DFT results

formula & symmetry & system & method & remark & result & expt. \\
\hline
tetragonal Ag$_{2}$AuMnS$_{4}$ & I-42m, No. 121 & - & LDA & doubtful: it includes the strain energy of another functional's geometry & enthalpy of mixing ΔH$_{mix}$ from the I-42m end members MnAg$_{3}$S$_{4}$ and MnAu$_{3}$S$_{4}$ -3.213 meV per atom & - \\
trigonal CoNi$_{4}$Pd & P3m1, No. 156 & -1.2% uniaxial strain along [11-20] & PET-OMat-S (machine-learned potential) & without LO-TO splitting & maximum zone-center phonon frequency (no LO-TO splitting) 288 1/cm & - \\
V2Sn & I4/mmm & at 3 GPa & PBEsol & - & DOS near E$_{F}$ (about ±0.2 eV) 0.668 states/eV per atom; average v$_{F}$ 3.293 10⁵ m/s & - \\
Mo3WO12 & P1 & - & vdW-DF2 & - & calculated VBM–CBM gap 1.64 eV & - \\
tetragonal F$_{4}$LuS$_{4}$Sc$_{3}$ & I4mm, No. 107 & +0.75% biaxial strain in the (110) plane & HSE06 & - & volume 14.3 Å3/atom & - \\
SrCaBi2O6 & R3 & - & r2SCAN & - & conduction-band effective mass 1.83 m₀ & - \\
NbTe2 & R3m & - & HSE06+D3(BJ) & - & volume 24.2 Å3/atom & NbTe2 (C2/m): volume = 26.20 Å³/atom (diffraction) \\
Pb4ZnS4Se & R3m & - & r2SCAN+rVV10 & - & E$_{f}$ -0.54 eV/atom & - \\
orthorhombic Bi$_{3}$O$_{4}$S$_{4}$Sb & Amm2, No. 38 & - & PBEsol & - & Debye temperature Θ$_{D}$ from the average sound velocity 205.8 K & - \\
tetragonal PbV$_{2}$ & I4/mmm, No. 139 & - & LDA & - & volume 15.8 Å3/atom & - \\
monoclinic CdS$_{2}$SeZn$_{2}$ & Cc, No. 9 & - & HSE06 & - & volume 22.7 Å3/atom & - \\
orthorhombic CuRuTa$_{2}$ & Cmmm, No. 65 & - & SevenNet-0 (machine-learned potential) & doubtful: it relaxed to a cell whose proportions differ from the given one's by over 8% & min. optical phonon freq. at Γ (imag. as negative) 39.64 1/cm & - \\
orthorhombic Al$_{2}$InP$_{3}$ & Pmn2$_{1}$, No. 31 & - & PET-OMAD-S (machine-learned potential) & - & volume 22.0 Å3/atom & - \\
trigonal BaCu$_{2}$Se$_{2}$ & P-3m1, No. 164 & - & HSE06 & - & min. optical phonon freq. at Γ (imag. as negative) 45.02 1/cm & - \\
osbornite (titanium nitride) & - & +1% biaxial strain in the (111) plane & HSE06 & - & calculated VBM–CBM gap 0.00 eV & unstrained TiN (rock-salt (B1), Fm-3m): band gap = 0 eV (a metal, no gap) \\
rhombohedral Bi$_{2}$S$_{3}$Sb$_{2}$Se$_{3}$ & R3m, No. 160 & - & PET-OMAD-S+D3(BJ) (machine-learned potential) & - & E$_{f}$ -0.36 eV/atom & - \\
triclinic GeMg$_{4}$P$_{8}$Sn$_{3}$ & P1, No. 1 & - & PBEsol & - & hole effective mass m$_{h}$* harmonically averaged over directions 0.342 m₀; modulus of rigidity (Hill average) 26.11 GPa; aggregate Young's modulus Y (VRH) 68.64 GPa; polycrystalline Poisson's ratio ν (Hill average) 0.315; isotropic aggregate V$_{P}$ 5.383 km/s & - \\
rhombohedral lanthanum aluminate & R-3c, No. 167 & -1.5% biaxial strain in the (0001) plane & SG4 & - & min. optical phonon freq. at Γ (imag. as negative) -61.41 1/cm; mean electronic dielectric constant ε$_{∞}$ 4.809; direction-averaged n(0) 2.193; birefringence n$_{∥}$ − n$_{⊥}$ relative to the optic axis -0.011 & unstrained LaAlO3 (R-3c): refractive index = 2 (single crystal, at 611 nm); unstrained LaAlO3 (perovskite, R-3c): electronic permittivity = 4.51 (single crystal, FTIR reflectivity with factorized TO-LO fit) \\
orthorhombic AlGaMgO$_{4}$ & Cmc2$_{1}$, No. 36 & - & PBEsol & - & volume 9.0 Å3/atom & - \\
monoclinic silicon phosphide & Cm, No. 8 & - & rVV10 & - & volume 21.0 Å3/atom & SiP (Cmc21): volume = 20.64 Å³/atom (293 K, diffraction) \\
triclinic KScSeTe & P1, No. 1 & - & r2SCAN & doubtful & conduction-band effective mass 0.72 m₀ & - \\
monoclinic Bi$_{2}$RbS$_{4}$Tl & C2, No. 5 & - & HSE06 & - & min. optical phonon freq. at Γ (imag. as negative) 29.07 1/cm & - \\
tetragonal LaN$_{2}$Ti & P4/mmm, No. 123 & on the lattice of LaMoN2 & HSEsol+SOC & - & DOS near E$_{F}$ (about ±0.2 eV) 0.228 states/eV per atom; average v$_{F}$ 4.624 10⁵ m/s & - \\
NbCo2Cu & Fm-3m & - & HSE06 & doubtful: a missing or small moment may come from starting with too little spin, or none & bulk modulus 228 GPa & - \\